{"compound": "−2% strained Pt3Rh/Pt(111) surface", "method": "RPBE with the computational hydrogen electrode", "η_ORR [V]": 0.776, "overpotential η of hydrogen evolution [V]": 0.22}
{"compound": "cubic BN co-doped with Be (10^17.9 cm⁻³) and O (10^16.95 cm⁻³) and grown at 1300 °C with an anion share of 0.9", "method": "r2SCAN", "remark": "in holes, at the solubility limit", "log₁₀ of the upper limit on doping in cm⁻³": 18.20}
{"compound": "orthorhombic K2Zn2Be2Si3O11", "space_group": "Imma, no. 74", "method": "r2SCAN", "cell volume per atom [Å³/atom]": 12.2, "measured": "volume 12.18 Å³/atom (diffraction)"}
{"compound": "Pt3Sn layer on the (0001) face of ruthenium held at 150 °C", "method": "RPBE harmonic vibrations", "metal–CO stretching frequency for on-top CO [cm-1]": 441, "C–O stretching frequency of atop CO [cm-1]": 2054}